{"formula": "Zr2TiSnS8", "sg": "P2/m", "case": "-0.75% uniaxial strain along [100]", "xc": "PBE+D3(BJ)", "lattice constant a [Å]": 6.218, "lattice constant b [Å]": 3.583, "lattice constant c [Å]": 11.31, "density [g/cm³]": 3.990, "mean distance to the nearest neighbour [Å]": 2.510, "shortest distance from Ti to its first shell of neighbours [Å]": 2.455}
{"formula": "monoclinic La1 P4 Ru4 Y1", "sg": "#12", "xc": "DFT (PBE)", "lattice constant a [Å]": 10.71, "lattice constant b [Å]": 4.072, "lattice constant c [Å]": 8.147, "density [g/cm³]": 7.643, "mean distance to the nearest neighbour [Å]": 2.500, "β of the conventional cell [°]": 112.4}
{"formula": "orthorhombic Li1 Nb1 O3", "sg": "#33", "case": "biaxial ε_∥ = -1.2%, (001) plane", "xc": "DFT (PBEsol)", "volume [Å³ per atom]": 10.3, "experimental value": "unstrained Li1 Nb1 O3 (R3c): volume 10.55 Å³/atom (diffraction)"}
{"formula": "rhombohedral Mg1 Pb1 S2", "sg": "#160", "xc": "rev-vdW-DF2", "hole mass (harmonic mean over directions) [m_e]": 0.753}
{"formula": "Cd1 Mo1 O6 Te1", "case": "2D slab, ε_biax = +1.5% in plane", "xc": "DFT-LDA", "remark": "doubtful", "hole mass (harmonic mean over directions) [m_e]": 2.254, "energy relative to the unstrained cell [meV/atom]": 3.143}
{"formula": "orthorhombic Mg4 O7 Zn3", "sg": "#44", "xc": "DFT (PBE)", "volume [Å³ per atom]": 9.9}
{"formula": "trigonal Se6 Sn1 W1 Zr1", "sg": "#156", "case": "under 6 GPa pressure", "xc": "SCAN", "density of states within about 0.2 eV of the Fermi level [states/eV per atom]": 0.211}
{"formula": "M'-DyTaO4", "case": "uniaxially strained by -3% along [010]", "xc": "SCAN", "remark": "not the ground state", "computed band gap [eV]": 1.36}
{"formula": "orthorhombic O9 Pb3 Ti2 Zr1", "sg": "#65", "xc": "PBE+U", "remark": "doubtful", "hole mass (harmonic mean over directions) [m_e]": 0.468}
{"formula": "monoclinic S2 Se1 Sn4 Te1", "sg": "#6", "case": "under 1.5 GPa pressure", "xc": "MS2", "remark": "doubtful: the gap is so narrow that the bands may be crossed or inverted", "computed smallest direct gap [eV]": 0.570}
{"formula": "monoclinic Nb1 O8 Ta3", "sg": "#8", "xc": "DFT (PBEsol)", "computed band gap [eV]": 0.00}
{"formula": "hexagonal N1 Ta1", "sg": "#194", "case": "biaxial ε_∥ = -3%, (0001) plane", "xc": "PET-OMat-S (machine-learned potential)", "remark": "without LO-TO splitting", "highest zone-center phonon [cm⁻¹]": 554}
{"formula": "orthorhombic O5 Y2 Zr1", "sg": "#62", "case": "uniaxially strained by +3% along [001]", "xc": "MACE-MPA-0 (machine-learned potential)", "volume [Å³ per atom]": 15.0}
{"formula": "orthorhombic Al8 Cu2 Ir1 Pt1", "sg": "#21", "xc": "MACE-MPA-0 (machine-learned potential)", "bulk modulus [GPa]": 149}
{"formula": "orthorhombic Hf3 N8 Ti5", "sg": "#47", "case": "uniaxially strained by +1.6% along [100]", "xc": "DFT (PBE)", "lattice constant a [Å]": 4.449, "lattice constant b [Å]": 4.377, "lattice constant c [Å]": 8.744, "density [g/cm³]": 8.649, "mean distance to the nearest neighbour [Å]": 2.152, "shortest distance from Hf to its first shell of neighbours [Å]": 2.151}
{"formula": "tetragonal Ag1 Zr2", "sg": "#139", "xc": "EAM (force field)", "remark": "doubtful: it relaxed to a cell whose proportions differ from the given one's by over 8%; without LO-TO splitting", "highest zone-center phonon [cm⁻¹]": 179}
{"formula": "monoclinic Al3 As2 Ga3 N4", "sg": "#8", "xc": "PET-OMat-S (machine-learned potential)", "volume [Å³ per atom]": 14.6}
{"formula": "Ce3HfO8", "sg": "C2/m", "xc": "DFT-LDA", "remark": "doubtful: it includes the strain energy of another functional's geometry", "formation energy [eV per atom]": -3.83}
{"formula": "cubic La1 Sn3", "sg": "#221", "case": "cell parameters taken from LaPb3", "xc": "RPBE", "remark": "doubtful", "mean Fermi velocity [10⁵ m/s]": 5.162}
{"formula": "BiFeO3", "sg": "R3m", "case": "at 12 GPa", "xc": "DFT (PBEsol)", "density of states within about 0.2 eV of the Fermi level [states/eV per atom]": 0.568, "spin polarisation near the Fermi level [%]": -69.35}
{"formula": "monoclinic Hf1 Pt1 S4", "sg": "#10", "case": "under biaxial strain of +2.4% in the (100) plane, other dimensions fixed", "xc": "HSE06 hybrid DFT", "computed smallest direct gap [eV]": 1.921}
{"formula": "tetragonal Au2 Cu2 In1 Sb1", "sg": "#107", "xc": "DFT (PBEsol)", "density [g/cm³]": 11.82, "mean distance to the nearest neighbour [Å]": 2.675, "lattice constant a [Å]": 4.059, "lattice constant c [Å]": 12.92, "mean distance from the In site to its 9 nearest neighbours [Å]": 2.860}
{"formula": "rhombohedral Pt3 S2 Se3 Te1", "sg": "#146", "xc": "DFT (PBEsol)", "volume [Å³ per atom]": 20.1}
{"formula": "orthorhombic O6 Pb2 Sn1 Zr1", "sg": "#38", "case": "biaxial ε_∥ = -2%, (100) plane", "xc": "DFT (PBEsol)", "remark": "doubtful", "hole mass (harmonic mean over directions) [m_e]": 0.652}
{"formula": "B2 TiRu", "xc": "optB88-vdW", "volume [Å³ per atom]": 14.6, "experimental value": "volume 14.47 Å³/atom (diffraction)"}
{"formula": "BaSrZr2O6", "sg": "P4/mmm", "case": "-2.4% biaxial strain in the (110) plane, other dimensions held", "xc": "DFT (PBE)", "electron effective mass [electron masses]": 0.48}
{"formula": "rhombohedral N5 Ta2 Ti2 Zr1", "sg": "#160", "xc": "PET-MAD-S 1.6 (machine-learned potential)", "remark": "without LO-TO splitting", "highest zone-center phonon [cm⁻¹]": 579}
{"formula": "trigonal C1 Hf1 N5 V5", "sg": "#156", "xc": "DFT (PBE)", "volume [Å³ per atom]": 9.5}
{"formula": "SrCdOTe", "sg": "Cmcm", "xc": "revPBE+D3(BJ)", "electron effective mass [electron masses]": 0.11}
{"formula": "tetragonal As4 Ga5 Sb1", "sg": "#119", "xc": "BLYP", "volume [Å³ per atom]": 26.8}
{"formula": "tetragonal V4 Zn5", "sg": "#139", "xc": "PET-MAD-S 1.6 (machine-learned potential)", "volume [Å³ per atom]": 13.6, "experimental value": "volume 14.22 Å³/atom (diffraction)"}
{"formula": "L21 Co2FeAl", "case": "uniaxially strained by +0.5% along [001]", "xc": "vdW-DF-cx", "mean Fermi velocity [10⁵ m/s]": 5.982, "largest spin moment on one atom [μB]": 2.781, "experimental value": "CoFe0.5Al0.5 (Pm-3m): ordered moment 2.68 μB (film, 10 nm, for Fe, 300 K, XMCD sum rules)"}